formula & symmetry & system & functional & volume [Å3/atom] & expt. \\
\hline
BaCa2SrTaNbO9 & P3m1 & - & AM05 & 15.6 & - \\
AlB$_3$N$_4$ & P$\bar{4}$m2 & uniaxial strain ε = +3% along [110] & vdW-DF3-opt1 & 7.1 & - \\
ZnSiN$_2$ & R3m & - & SevenNet-l3i5+D3(BJ) (machine-learned potential) & 10.5 & - \\
ZrTiSe4 & P2/m & - & DFT-LDA & 21.9 & volume = 23.13 Å³/atom (diffraction) \\
Mg$_2$ZnCdIn$_2$ & P$\bar{4}$m2 & - & GGA-PBEsol & 22.9 & - \\
BeZnSe$_2$ & Pna2$_1$ & - & r²SCAN & 19.8 & - \\
Ba$_3$Sr$_3$B$_2$P$_2$O$_6$ & P$\bar{6}$m2 & - & GGA-PBEsol & 20.2 & - \\
InAl$_4$Sb$_4$As & R3m & - & AM05 & 29.3 & - \\
SnGe$_5$Si$_2$ & Pmm2 & - & HISS & 23.0 & - \\
InGaTe & P3m1 & - & DFT-LDA & 25.7 & - \\
InTl2 & I4/mmm & - & vdW-DF-cx & 27.8 & - \\
In$_4$BSb$_5$ & R3m & - & GGA-PBEsol & 31.2 & - \\
HfMoGa & P4/nmm & - & HISS & 17.2 & - \\
ZrCu$_2$Zn & Fm$\bar{3}$m & - & PET-OMAD-S (machine-learned potential) & 14.3 & volume = 14.75 Å³/atom (diffraction) \\
TaNb$_2$N & C2/m & - & GGA-PBEsol & 14.6 & - \\
Zn$_2$Ga$_2$O$_5$ & R3m & biaxially strained by +1.5% in the (10$\bar{1}$0) plane & HSE & 11.1 & - \\
LaY$_2$Sn & P4/mmm & - & PET-MAD-S 1.6 (machine-learned potential) & 31.3 & - \\
Sn$_2$Se & P6$_3$/mmc & - & BEEF-vdW & 28.1 & - \\
SrPbF$_6$ & R$\bar{3}$ & - & r²SCAN & 13.5 & SrPbF6 (P42/mmc): volume = 15.20 Å³/atom (diffraction) \\
CaGa$_2$As$_2$O$_7$ & R32 & - & DFT-LDA & 14.6 & - \\
BaPt2Cu2 & I4/mmm & - & GGA-PBEsol & 19.2 & - \\
LaFeGe$_3$ & I4mm & biaxially strained by -2.25% in the (001) plane & HSE & 18.0 & unstrained LaFeGe3 (I4mm): volume = 19.01 Å³/atom (295 K, diffraction) \\
MgCd$_3$HgSeTe$_4$ & Cm & - & vdW-DF-cx & 33.0 & - \\
NaK$_2$AgO$_2$ & I4/mmm & - & HSE & 21.5 & - \\